First-principles data

We ran TPSS on ordered Cs₀.₅K₀.₅GaPb (P4mm) (remark: doubtful: it includes the strain energy of another functional's geometry) and found that its formation energy is -0.09 eV/atom.
When C10Br8N2 (P21/c) is calculated with LDA, the hole mass (harmonic mean over directions) is 2.961 m_e.
When C₁₆Co₃CrNO₁₄ (P2₁/m) (at 6 GPa) is calculated with DD-RSH-CAM, the calculated band gap is 4.57 eV.
When LiCoSe₂ (R3̄m) is calculated with MS2 (remark: doubtful: it includes the strain energy of another functional's geometry), the formation energy is -0.79 eV/atom.
We ran r2SCAN on CdN4H8Cl2 (C2/m) and found that its formation energy is -0.43 eV/atom.
We ran EAM (force field) on Ta₂Co (I4/mcm) (+1.6% strain applied along the [001] axis) and found that its volume is 15.8 Å³/atom. In experiments on unstrained Ta2Co (I4/mcm), the volume is 15.49 Å³/atom (diffraction).
We ran r2SCAN on BaFeGeO₆ (P312) (using the BaRuGeO₆ cell parameters) and found that its mean distance to the nearest neighbour is 1.967 Å and its mean distance from the Fe site to its 6 nearest neighbours is 1.867 Å.
When TiGeO4 (Cmmm) is calculated with rigid-ion Morse (force field), the volume is 9.9 Å³/atom.